According to LDA, ordered CdS₀.₅Se₀.₅ in P4̄m2, tetragonal (-1.5% (110) biaxial strain) has a theoretical band gap of 0.54 eV.

At the PBE level, Cs2SnBrI5 in I4mm (remark: doubtful: the gap is so narrow that the bands may be crossed or inverted) shows a theoretical band gap of 0.09 eV. As measured, Cs2SnBrI5 (alloy, Fm-3m) has an optical gap of 1.38 eV (film, UV-vis-NIR absorption edge).

According to r2SCAN, Si₆Ge₅C in Cm, monoclinic (sheared by +1.8% between the [001] and [010] axes) has a theoretical band gap of 0.35 eV.

At the LDA level, GaScAl₂O₆ in R3, rhombohedral (-1% (0001) biaxial strain) shows a theoretical band gap of 4.74 eV.

According to HSE06@PBE, wurtzite AlN in P63mc (+1.5% uniaxial strain along [11-20]) has a theoretical band gap of 5.42 eV. Measurements on unstrained AlN (adamantine, P63mc) find a band gap of 6.2 eV (300 K).

According to LDA, ordered GaTe₀.₅Se₀.₅ in P3m1, trigonal (+0.8% (0001) biaxial strain) (remark: doubtful: the gap is so narrow that the bands may be crossed or inverted) has a theoretical band gap of 0.12 eV. As measured, GaTe0.5Se0.5 (alloy, monoclinic, C2/m) has a band gap of 1.8 eV (nanostructure, photoluminescence).

At the LDA level, MnNi₂Cu in Cmmm, orthorhombic (+1% uniaxial deformation along [100]) shows a theoretical band gap of 0.00 eV.

According to HSE06@PBE, Mg₂ZnCl₆ in C2/m, monoclinic (ε_biax = +2% in the (001) plane, all other strains zero) has a theoretical band gap of 5.93 eV.

At the vdW-DF-cx level, niobium dioxide fluoride (NbO₂F) in Amm2, orthorhombic shows a theoretical band gap of 1.75 eV. In the lab, NbO2F (ReO3 type, Pm-3m) shows an optical gap of 3.1 eV (diffuse reflectance).

At the HSE06@PBE level, Al₂GaBAs₄ in P4̄2m, tetragonal (-1.2% (001) biaxial strain) shows a theoretical band gap of 1.24 eV.

At the GW (G0W0@PBE) level, Sr2HfGeO6 in Fm-3m shows a theoretical band gap of 5.94 eV.

At the PBE0@PBE level, potassium metastannate (K₂SnO₃) in Pnma, orthorhombic (+4.5% (100) biaxial strain) (remark: doubtful: the step to a band edge, which was taken from another method's bands, may not hold here) shows a theoretical band gap of 4.54 eV.

At the HSE06 level, LuScO₂Br₂ in P4mm, tetragonal shows a theoretical band gap of 4.85 eV.

At the r2SCAN level, η2-AlCu in C2/m (+3% uniaxial strain along [001]) shows a theoretical band gap of 0.00 eV. When unstrained AlCu (C2/m) is measured, the band gap is 0 eV (metallic, no gap).

At the HSE06@PBE level, Na₂PtO₂ in Immm, orthorhombic shows a theoretical band gap of 3.12 eV.

At the rev-vdW-DF2 level, Nb3MoSe8 in Pmm2 (-3% biaxial strain in the (010) plane) shows a theoretical band gap of 0.00 eV.